DFT results

Compound & Space group & Case & Functional & Remark & Result & observed \\
\hline
BaScTe3 & C2/m & - & WC & - & theoretical direct band gap 1.172 eV & - \\
InSiS3 & P-31m, no. 162 & 2D sheet, N = 3 layers & r2SCAN+D3(BJ) & - & theoretical direct band gap 2.166 eV & - \\
Na3Ca2BiO6 & Fddd, no. 70 & - & DFT-HSE06 & - & theoretical direct band gap 3.456 eV & - \\
Ag2SeO4 & Fddd & (001) surface, 12.5 Å film & BLYP+D3(BJ) & - & theoretical direct band gap 0.904 eV & - \\
Fr2RbSb & P63/mmc & (0001) surface, 18.0 Å film & DFT-HSE06 & - & theoretical direct band gap 0.615 eV & - \\
Bi2Ti2O7 & C2/m, no. 12 & (110) slab, 16.7 Å slab & r2SCAN+D3(BJ) & - & theoretical direct band gap 3.010 eV & bulk Bi2Ti2O7 (pyrochlore, Fd-3m): band gap 2.8 eV (approximate) \\
Zn6S5Se & C2, no. 5 & (100) slab, 17.2 Å slab & DFT-r2SCAN & - & theoretical direct band gap 2.662 eV & - \\
MgCd3STe3 & R3m, no. 160 & (11-20) slab, 6.7 Å slab & HISS & - & theoretical direct band gap 2.834 eV & - \\
TlGeF2Br & P2_1/m, no. 11 & - & HISS+SOC & - & theoretical direct band gap 3.857 eV & - \\
HgZnS2 & R3m, no. 160 & - & DFT-r2SCAN & - & theoretical direct band gap 0.779 eV & - \\
KRhSe2 & P-3m1, no. 164 & - & HISS+SOC & - & theoretical direct band gap 2.495 eV; hole eff. mass (directional harmonic avg.) 0.779 mₑ & - \\
MgPSe3 & R-3 & sheet, 3 layers & HSEsol & - & theoretical direct band gap 2.980 eV & - \\
ZnPS3 & R-3, no. 148 & - & HSE06+D3 & - & theoretical direct band gap 3.730 eV & - \\
Zn3SSeTe & Imm2, no. 44 & - & HSEsol & - & theoretical direct band gap 1.908 eV & - \\
CdZnSSe & Pm, no. 6 & (010) slab, 10.1 Å slab & DFT-HSE06 & - & theoretical direct band gap 2.761 eV & Cd0.5Zn0.5S0.5Se0.5 (wurtzite, P63mc): band gap 2.43 eV (film, 300 K, optical transmission) \\
NaLi2Sb & Fm-3m, no. 225 & (110) slab, 12.0 Å slab & DFT-r2SCAN & - & theoretical direct band gap 1.122 eV & - \\
K2Ag2GeSe4 & Fddd, no. 70 & (010) slab, 10.2 Å slab & rSCAN & - & theoretical direct band gap 1.853 eV & - \\
LiH2N & C2/c, no. 15 & 2D sheet, N = 2 layers & evGW0@r2SCAN & doubtful & theoretical direct band gap 6.325 eV & - \\
Ga2Al2P3As & P3m1, no. 156 & (11-20) slab, 5.8 Å slab & DFT-PBEsol & - & theoretical direct band gap 1.037 eV & - \\
FrZnAs & P-6m2, no. 187 & (11-20) slab, 6.4 Å slab & DFT-r2SCAN & - & theoretical direct band gap 1.301 eV & - \\
CsHg2InSe4 & I222 & (010) surface, 12.6 Å film & DFT-PBEsol & - & theoretical direct band gap 1.734 eV & - \\
BaBF5 & Pmn2_1, no. 31 & (100) slab, 5.0 Å slab & DFT-r2SCAN & - & theoretical direct band gap 8.086 eV & - \\
K2NaTiOF5 & I4mm, no. 107 & (100) slab, 5.9 Å slab & DFT-HSE06 & - & theoretical direct band gap 6.435 eV & - \\
4H-PbI2 & P63mc & sheet, 1 layer & HSE06@PBE & - & theoretical direct band gap 3.580 eV & PbI2 (P63mc): optical gap 2.58 eV (nanostructure, 3 layers, 3 nm, 4 K, exciton photoluminescence peak wavelength) \\